Calculated properties

Cu3Al5 (space group Pmmm) by DFT-r2SCAN -> volume 14 Å³/atom
BiMn2Pd12Sb (space group I4/mmm, #139), nonmagnetic calculation by DFT-r2SCAN -> volume 15 Å³/atom
CoIrNbRu (space group F-43m, #216) by LAK -> volume 15 Å³/atom
CrMo2N4Ti (space group P-3m1, #164) by MACE-MPA-0 (machine-learned potential) -> volume 10 Å³/atom
Mo4W3 (space group I4/mmm, #139) by DFT-PBEsol -> volume 15 Å³/atom
Mn2IrNi3Ga2 (space group P-4m2) by BEEF-vdW -> volume 13 Å³/atom
CMoSiTi (space group R3m, #160), pressure: 1.5 GPa by PET-OMat-S (machine-learned potential) -> volume 13 Å³/atom
NiPt3S8 (space group R-3m, #166), under biaxial strain of +0.8% in the (10-10) plane by HSE06+D3 -> volume 19 Å³/atom
Ni4Ti3 (space group R-3, #148), pressure: 3 GPa by MACE-MPA-0 (machine-learned potential) -> volume 13 Å³/atom; vs measured: Ni4Ti3 (R-3) at ambient pressure: volume = 13.03 Å³/atom (293 K, diffraction)
CuFeIr6 (space group P4/mmm, #123), [110] axis strained uniaxially by -2.4% by rVV10 -> volume 14 Å³/atom
Pt3Se8Ta (space group C2/m, #12), pressure: 4 GPa by r2SCAN+rVV10 -> volume 20 Å³/atom
Ti5Co2 (space group C2/c), at 5 GPa by HSEsol (remark: doubtful: the cell's symmetry or starting geometry may have kept it from a lower structure) -> volume 14 Å³/atom
HfTa3Nb3C7 (space group R3m), at 7.5 GPa by DFT-PBEsol -> volume 11 Å³/atom
AuLaSiZn2 (space group Imm2, #44), [100] axis strained uniaxially by +2.4% by PET-MAD-S 1.6 (machine-learned potential) -> volume 19 Å³/atom
O12Ru7Si2 (space group C2/c, #15) by DFT-PBEsol -> volume 10 Å³/atom
L12 Co3Ti (space group Pm-3m, #221), under biaxial strain of -3% in the (110) plane by DFT-r2SCAN (remark: doubtful) -> volume 11 Å³/atom; vs measured: unstrained Co3Ti (Pm-3m): volume = 11.80 Å³/atom (diffraction)
NaAc2FeSe6 (space group Fm-3m) by PET-OMat-S (machine-learned potential) -> volume 25 Å³/atom
Si2Ge3 (space group R3m) by DFT-HSE06 -> volume 22 Å³/atom
ZnIn8 (space group I4/mmm) by DFT-PBEsol -> volume 24 Å³/atom
Ir2Al3 (space group I4/mmm) by DFT-PBEsol -> volume 14 Å³/atom
Ag5LaSe4 (space group C2/m, #12), under biaxial strain of +0.8% in the (100) plane by DFT-r2SCAN -> volume 25 Å³/atom
SrCaCr2O8 (space group I-4m2) by LAK -> volume 15 Å³/atom
tetrataenite (FeNi), [001] axis strained uniaxially by -2.4% by PET-OMat-S (machine-learned potential) -> volume 11 Å³/atom; vs measured: unstrained FeNi (P4/mmm): volume = 11.49 Å³/atom (diffraction)
SbSc2Sn (space group Cmcm, #63) by DFT-PBEsol -> volume 24 Å³/atom